Q: What does DFT (r2SCAN) give for Ni₂GaAl (#225)?
A: The energy of formation is -0.5 eV/atom.

Q: What does DFT (r2SCAN) give for Ca₃ZrTi₂N₆ (#59)?
A: The volume is 14 Å³/atom.

Q: What does r2SCAN+rVV10 give for Ga₂AlGe₃As₃O₁₈ (#102)?
A: The density-of-states mass of the electrons is 0.30 mₑ, the density-of-states mass of the holes is 1.45 mₑ, the electrons' least distance to the next band, among the states near their edge is 0.24 eV, the electron mass in the lightest direction is 0.27 mₑ, the electron mass in the heaviest direction is 0.32 mₑ and the distance from the electrons' edge to the other spin's is 0.00 eV.

Q: What does learned potential, on a structure that it relaxed and DFT didn't give for the (0001) face of PrNi₅ (#191)?
A: The adsorption energy of C by a learned potential, on a structure that it relaxed and DFT didn't is 1.88 eV, the adsorption energy of O by a learned potential, on a structure that it relaxed and DFT didn't is -1.09 eV and the adsorption energy of C less that of O by a learned potential, on a structure that it relaxed and DFT didn't is 2.98 eV.

Task: estimate the DFT (r2SCAN) result for Heusler YPd₂Sn.
Answer: volume 19 Å³/atom
Experiment gives it a volume of 18.96 Å³/atom (diffraction).

Task: estimate the DFT (r2SCAN) result for Ba4La4Cu4Ti4O23 (P4/mmm).
Answer: energy of formation -2.9 eV/atom

Q: What does r2SCAN+rVV10 give for Al₁₄As₃P₁₁ (#143)?
A: The bulk modulus is 88 GPa.

Q: What does r2SCAN+rVV10 give for the (001) face of BaSrI₄ (#10)?
A: The surface energy is 0.1 J/m2.

Task: estimate the DFT (r2SCAN) result for the (100) face of Ta₂Os₅Ga₂ (#63).
Answer: work function 4.7 eV

Task: estimate the DFT (r2SCAN) result for interstitial H in Ni3GaSi5 (Imm2).
Answer: binding energy of one added H atom -1.56 eV, volume that one added H atom takes up 4.7 Å³ and change of the cell's net moment with one H atom added 0.00 μB

Q: What does GW (G0W0@r2SCAN) give for NiAs-type magnesium selenide (#194) (start: r²SCAN)?
A: The calculated band gap is 4.2 eV.
As measured, MgSe (zinc blende, F-43m) has a band gap of 4.05 eV (300 K).

Q: What does r2SCAN+rVV10 give for Sn₃As₂ (#166)?
A: The volume is 25 Å³/atom.

Task: estimate the DFT (r2SCAN) result for Ni4B3 (C2/c) (remark: +1.79 eV on another face).
Answer: adsorption energy of C by r2SCAN 2.32 eV

Q: What does r2SCAN+U give for NiSnO₃ (nickel stannate) (#148)?
A: The net moment is 0.0 μB/atom.

Q: What does a fit to the RPA's screening (on r2SCAN's bands) give for Ca₃Cd₂As₂Se₂ (#166)?
A: The inverse range of the screening is 1.21 Å⁻¹.

Task: estimate the DFT (r2SCAN) result for ScZr₂O₂ (#166).
Answer: energy of formation -2.4 eV/atom

Q: What does r2SCAN+rVV10 give for NaBiTeSe (#160)?
A: The calculated band gap is 1.5 eV.

Q: What does DFT (r2SCAN) give for La4Al3O10 (I4/mmm)?
A: The density is 6.68 g/cm³, the energy above competing phases is 45 meV/atom, the cohesive energy is 6.75 eV/atom and the states at Fermi level is 0.14 per eV per atom.

Q: What does DFT (r2SCAN) give for Ti₉O₁₇ (#63) (remark: the magnetic order is undecided)?
A: The net moment is 0.0 μB/atom.

Q: What does DFT (r2SCAN) give for SrCaCuScO3S (P4/nmm)?
A: The energy of formation is -2.7 eV/atom.

Q: What does band alignment (HSE06, as a correction to r2SCAN+rVV10) give for the (101) surface of BaSrZnTeO6 (P4/nmm) (remark: about 1.6 eV less on a face of like energy)?
A: The margin for making hydrogen at pH 7 by HSE06 is 1.10 eV.

Q: What does DFT (r2SCAN) give for MgTa₂O₄ (#58)?
A: The shear modulus is 131 GPa and the Young's modulus is 320 GPa.

Task: estimate the DFT (r2SCAN) result for the (100) face of Bi₂Mo₃O₁₂ (dibismuth trimolybdenum dodecaoxide) (#60).
Answer: surface energy 0.1 J/m2

Task: estimate the DFT (r2SCAN) result for the (101̄0) face of akimotoite (magnesium metasilicate).
Answer: surface energy 1.4 J/m2